First-principles data

[r2SCAN] V₂MoO₆ (#162), (0001) in-plane biaxial strain of +3.6%: out-of-plane strain ε⊥ for the (0001) orientation = -3.926 %
[SevenNet-0+D3(BJ) (machine-learned potential)] Bi2Si3Se9 (P63/m): ΔHf = -0.27 eV per atom
[rev-vdW-DF2] V₃S₂Te₄ (#156), in the ferromagnetic phase: ΔHf = -0.47 eV per atom
[PET-MAD-S 1.6 (machine-learned potential)] BaAg₂Pd (#63), (100) in-plane biaxial strain of -1.6%: average volume per atom = 24.3 A^3/atom
[PBEsol] BiSbO₄ (#36): static dielectric constant κ = 48.1 [experiment: BiSbO4 (C2/c): static permittivity 20.1 (powder, dielectric measurement at 1 MHz)]
[PET-OMat-S (machine-learned potential)] HfCr₂In (#123) (remark: not the ground state): lowest optical-branch frequency at the BZ center (negative for an imaginary mode) = 112.9 cm^-1
[PET-MAD-S 1.6 (machine-learned potential)] Mg2GeO4 (I-42d), +1.5% biaxial strain in the (001) plane: average volume per atom = 12.3 A^3/atom [experiment: unstrained Mg2GeO4 (Fd-3m): volume 10.01 Å³/atom (diffraction)]
[r2SCAN] ordered Fe₂Si₁.₅Ge₁.₅ (#21): ΔHf = 0.01 eV per atom
[r2SCAN] Y2Fe2In (Cmmm), +0.8% biaxial strain in the (010) plane: average volume per atom = 20.9 A^3/atom
[PBEsol] ζ′-Au₅Sn, sheared by +4.5% between the [0001] and [11̄00] axes (remark: doubtful): strain energy Es = 3.942 meV/atom
[HSE06] Sc₂FeZn₄Ge₂ (#139): average volume per atom = 17.4 A^3/atom
[MACE-MPA-0 (machine-learned potential)] Ce2AgAuSn2 (P3m1): lowest optical-branch frequency at the BZ center (negative for an imaginary mode) = 70.09 cm^-1
[r2SCAN] AgAlGeO₄ (#82): average volume per atom = 14.3 A^3/atom
[HSE06] LaFeSe₃ (#62), nonmagnetic calculation: calculated energy band gap = 0.00 eV
[r2SCAN] Sr2RuAlO6 (Fm-3m), -1% biaxial strain in the (001) plane (remark: not the ground state): average volume per atom = 11.3 A^3/atom
[HISS] SrCr₂O₅ (#11): maximum site-projected spin moment = 1.643 μ_B
[DD-r²SCANH] Zr₂Pd₂InBi (#122): calculated smallest direct gap = 0.636 eV
[r2SCAN] Ti₅Cd₂ (#12), lattice parameters set to Ti₅In₂ values: density of electronic states g(E) within roughly 0.2 eV on either side of the Fermi level = 1.251 states/eV per atom
[PBEsol] TiRh₄Al₅ (#123): ΔHf = -0.95 eV per atom
[PET-OMat-S (machine-learned potential)] TiFeSi (#194): ΔHf = -0.54 eV per atom
[HSE06] MoRu₅ (#65), pressurized to 6 GPa: density of electronic states g(E) within roughly 0.2 eV on either side of the Fermi level = 0.774 states/eV per atom
[MS-B86bl] NiPtCu₆ (#123): density of electronic states g(E) within roughly 0.2 eV on either side of the Fermi level = 0.548 states/eV per atom
[r2SCAN] Pt₃Ni₂ (#2), magnetic moments reversed on every other (100) plane: total magnetic moment per atom = 0.00 μB/atom
[AM05] ScCoBC (#6), 100% unlike-species pairs, Pm ordering (remark: doubtful: it includes the strain energy of another functional's geometry): ΔHf = -0.35 eV per atom
[rVV10] C₁₀H₁₄N₄O₃ (#2), pressurized to 2 GPa: CBM effective mass = 1.49 m_0
[HSE06+D3(BJ)] HfSn₄S₄Se₆ (#156), (0001) in-plane biaxial strain of +2%: optical absorption threshold at 10 per micron = 2.393 eV, reflectance (589 nm) = 29.90 %, 589 nm refractive index = 3.398, extinction coefficient at 589 nm = 0.216, 193 nm refractive index = 2.441, extinction coefficient at 193 nm = 2.278
[PBEsol] MgSn₃C₄N₈ (#166): lowest optical-branch frequency at the BZ center (negative for an imaginary mode) = -134.0 cm^-1
[MS0] zinc-blende CdTe: calculated smallest direct gap = 0.952 eV [experiment: band gap 1.5 eV (sphalerite, at Γ)]
[HSE06+D3] AgGaP₂Se₆ (#163), (0001) in-plane biaxial strain of +1%: unit-cell parameter a = 6.435 Å, c = 13.61 Å, theoretical density = 4.856 g/cm^3, mean distance to the closest neighbouring atom = 2.308 Å, minimum distance from Se to its nearest neighbors = 2.196 Å, longest center-to-vertex distance in the Se coordination polyhedron = 2.196 Å [experiment: unstrained AgGaP2Se6 (P-31c): a = 6.375, c = 13.32 Å (diffraction); unstrained AgGaP2Se6 (β, trigonal): density 5.05 g/cm³ (calculated from lattice parameters, X-ray density)]
[r2SCAN] VB₄ (#71): average volume per atom = 7.8 A^3/atom
[r2SCAN] Sr₂NbN₃ (#15), (001) in-plane biaxial strain of +1%: directional harmonic mean hole mass ⟨1/mh*⟩⁻¹ = 2.146 m_0, strain energy Es = 1.441 meV/atom, ⟨σ∥⟩ (tension positive) = 1.444 GPa
[r2SCAN] ordered InAs₀.₄Sb₀.₆ (#166): unit-cell parameter a = 4.137 Å, c = 52.89 Å, theoretical density = 6.922 g/cm^3, mean distance to the closest neighbouring atom = 2.923 Å